First-principles data

Q: What does r2SCAN meta-GGA give for hexagonal O3Y2 (#164)?
A: The bulk modulus is 152 GPa.
Experiment gives O3Y2 (C-type cubic bixbyite, Ia-3) a bulk modulus of 147 GPa (powder, high-pressure XRD).

Q: What does SevenNet-0 (machine-learned potential) give for AgCuNi12Rh2 (#65)?
A: The bulk modulus is 198 GPa.

Task: estimate the PET-OMat-S (machine-learned potential) result for RhCu3Al3 (R3m).
Answer: bulk modulus 121 GPa

Task: estimate the MACE-MPA-0 (machine-learned potential) result for NiZn13 (#12).
Answer: bulk modulus 77 GPa